Simulation summary

| Formula | Space group | Case | Method | Remark | Result | measured |
|---|---|---|---|---|---|---|
| orthorhombic LaGaO₃ | Pnma, No. 62 | - | hybrid DFT (HSE06) | - | calculated energy band gap 5.4 eV | band gap 4.4 eV (orthorhombic perovskite) |
| YHf2N3 | P-3m1 | - | DFT (r2SCAN) | - | volume 12 Å³/atom | - |
| Lu₃As₅O₁₂ | R3, No. 146 | - | DFT (r2SCAN) | - | density 6.38 g/cm³; energy relative to competing phases 24 meV/atom; cohesive energy of the solid 5.37 eV atom⁻¹ | - |
| Ce2AsO2 | I4/mmm | - | DFT (r2SCAN) | - | density 6.92 g/cm³; energy relative to competing phases -7 meV/atom; cohesive energy of the solid 6.27 eV atom⁻¹; total DOS at the Fermi energy 1.10 per eV per atom | - |
| BeAl₂SiP₄ | I-4, No. 82 | - | derived from a search for surface states (r²SCAN) | - | semi-local surface gap normalised to the bulk value, Eg,surf/Eg,bulk 69 % | - |
| RbSr₂NF₂ | P-3m1, No. 164 | - | r²SCAN+rVV10 | - | calculated energy band gap 1.3 eV | - |
| Ag₄Mg₃TeO₈ | R-3m, No. 166 | start: HSE06 | GW (G0W0@HSE06) | - | calculated energy band gap 2.3 eV | - |
| Tl₂CaSe₂ | R-3m, No. 166 | Hᵢ defect | the study of a defect (r²SCAN+rVV10, against HSE06's band edges) | - | defect formation energy for a midgap Fermi level, minimized over the allowed atomic chemical potentials 1.49 eV | - |
| LiCo₂Ni₂ | P-3m1, No. 164 | - | DFT (r2SCAN) | - | density 7.38 g/cm³; energy relative to competing phases 70 meV/atom; cohesive energy of the solid 4.02 eV atom⁻¹; total DOS at the Fermi energy 0.82 per eV per atom | - |
| Zn(SH)₂ | Fdd2, No. 43 | (100) surface plane | DFT (r2SCAN) | - | surface formation energy 0.3 J/m2 | - |
| YAM (Y₄Al₂O₉) | - | - | DFT (r2SCAN) | - | Wulff shape elongation 1.18; particle flatness (Wulff model) 1.14; relative area of the most exposed facet family in the Wulff construction 60 %; area-averaged γ of the equilibrium crystal shape (ECS) 1.20 J/m2; formation energy E_f of 5 nm NPs -3.554 eV atom⁻¹; Wulff shape sphericity Ψ 0.86 | - |
| TbZnAsO | P4/nmm | - | DFT (r2SCAN) | 4f levels left out | calculated smallest direct band-gap energy Eg,dir 1.57 eV | - |
| Zr₇N₉ | C2/m, No. 12 | - | DFT (r2SCAN) | - | shear modulus 127 GPa; elastic modulus (E) 323 GPa | - |
| Ho₁₄Si₃As₁₃ | P-3m1, No. 164 | - | DFT (r2SCAN) | 4f moments left out | net magnetization 0.0 μB/atom | - |
| Sc₃IrO | Cmcm, No. 63 | (110) surface plane | DFT (r2SCAN) | - | surface formation energy 1.4 J/m2 | - |
| RhSF | P4₂/mmc, No. 131 | (001) surface plane | DFT (r2SCAN) | - | surface formation energy 0.8 J/m2 | - |
| CsCdInS₃ | C2/c, No. 15 | - | r²SCAN+rVV10 | - | net magnetization 0.0 μB/atom | - |
| Rb₂Zn₂O₃ | P2₁/m, No. 11 | Li_Zn defect | r²SCAN, against HSE06's band edges | - | deepest defect transition level, from the nearer of the VBM and CBM 1.28 eV; acceptor ionization energy ΔEA from the valence band edge 1.28 eV | - |
| BaLaMg₄Cu₁₈ | P-6m2, No. 187 | compare: mixture | LDA against the same mixture relaxed again | - | ΔE_LDA vs. competing-phase mixture 14 meV/atom | - |
| CsTlMgSnO₄ | R3, No. 146 | - | r²SCAN+U, scaled to measurement | - | r2SCAN+U-derived photon energy of Mn(II) emission 2.41 eV | - |
| CsNaBiS₂ | Pc, No. 7 | - | r²SCAN+rVV10 | - | shear modulus 8 GPa; elastic modulus (E) 20 GPa | - |
| ZnBe₃Se₄ | Pmm2, No. 25 | - | hybrid DFT (HSE06) | - | calculated smallest direct band-gap energy Eg,dir 3.35 eV | - |
| Pt₃Pb₂ | Pnma, No. 62 | - | DFT (r2SCAN) | - | volume 20 Å³/atom | - |
| Al₂VO₄ | P4₁22, No. 91 | start: r²SCAN | DFT (r²SCAN) | - | starting DFT (r2SCAN) gap for G0W0 1.89 eV | - |
| CdSc₄Hf(AsO₄)₆ | Cm, No. 8 | (101) surface plane | DFT (r2SCAN) | - | surface formation energy 0.7 J/m2 | - |
| SrF₂ | Pnma, No. 62 | - | DFT (r2SCAN) | - | ΔHf -4.2 eV atom⁻¹ | SrF2 (Fm-3m): formation enthalpy -1223 kJ/mol (298 K) |
| MnCrN₂ | P4/mmm, No. 123 | - | DFT (r2SCAN) | - | site magnetic moment (max.) 3.33 μB; volume magnetization μ0M 0.00 T; absolute DOS spin polarization at EF 0.00 %; energy gain of the FM state over the most stable alternative spin configuration -133 meV per magnetic atom | - |
| Ba2BiNbO6 | Cmc21 | - | DFT (r2SCAN) | - | density 5.67 g/cm³; cohesive energy of the solid 5.64 eV atom⁻¹ | - |
| V₃O | C2/m, No. 12 | - | DFT-PBEsol | - | ΔHf -1.1 eV atom⁻¹ | - |
| LaGa6 | P4/nbm | - | DFT (r2SCAN) | - | volume 20 Å³/atom | - |
| CrSe₂ | Fd-3m, No. 227 | - | hybrid DFT (HSE06) | - | calculated energy band gap 0.0 eV | CrSe2 (1H (trigonal prismatic) monolayer, P63/mmc): band gap 0.75 eV (monolayer, film, nanostructure, scanning tunneling spectroscopy) |
| Sc₂(CN₂)₃ | R-3c, No. 167 | - | DFT (r2SCAN) | - | me* 2.05 m_e | - |